Calculated properties

r²SCAN+D3 predicts that Mg3(BO3)2 (space group Pnnm) has a unit-cell edge length a of 4.486 angstrom, a cell length b of 5.364 angstrom and a lattice constant c of 8.375 angstrom. Experiment gives Mg3(BO3)2 (Pnnm) a = 4.497, b = 5.398, c = 8.416 Å (diffraction, on the paper's own axes).
HSE06 with spin-orbit coupling predicts that powellite (CaMoO$_4$) (at the r2SCAN geometry) has a calculated bandgap of 4.88 eV. As measured, it has a band gap of 3.79 eV (tetragonal scheelite, powder, UV-vis diffuse reflectance).